cubic Laves phase YIr2: calculated and measured properties

Formation energy
- calculated, DFT-HSE06: -0.887 eV/atom
- calculated, DFT-PBEsol: -0.789 eV/atom
- calculated, PET-MAD (a learned potential that was trained on r²SCAN), at its own relaxed structure and not DFT's: -0.885 eV/atom
- calculated, optB86b-vdW: -0.823 eV/atom
- calculated, revPBE: -0.797 eV/atom
- calculated, PET-OMat (a learned potential that was trained on PBE), at its own relaxed structure and not DFT's: -0.818 eV/atom
- calculated, rVV10: -0.807 eV/atom
- calculated, DFT-PBE: -0.804 eV/atom
- calculated, DFT-r2SCAN: -0.872 eV/atom
- calculated, BEEF-vdW: -0.81 eV/atom
- calculated, r²SCAN, corrected for spin-orbit coupling: -0.88 eV/atom
- calculated, r²SCANh: -0.902 eV/atom
- calculated, r²SCAN0: -0.941 eV/atom
- calculated, PBE0: -0.882 eV/atom
- lab: -178 kJ/mol, or -0.616 eV per atom (formation enthalpy, give or take 0.029, by direct-synthesis calorimetry)
- lab: -178.2 kJ/mol, or -0.6156 eV/atom (formation enthalpy, powder, direct synthesis calorimetry at 1473 K)

Lattice constant a
- calculated, DFT-PBEsol: 7.493 Å
- calculated, RPBE: 7.622 Å
- calculated, B3LYP: 7.617 Å
- calculated, SCAN: 7.484 Å
- calculated, r²SCAN0: 7.495 Å
- calculated, HSE06+D3: 7.422 Å
- calculated, optB86b-vdW: 7.537 Å
- calculated, r²SCAN+D3: 7.509 Å
- calculated, DFT (LDA): 7.444 Å
- calculated, vdW-DF3-opt2: 7.534 Å
- calculated, DFT-PBE: 7.58 Å
- calculated, DFT-r2SCAN: 7.544 Å
- calculated, DFT-HSE06: 7.514 Å
- calculated, PBE0: 7.517 Å
- lab: 7.524 Å (diffraction)
- lab: 7.518 Å (C15)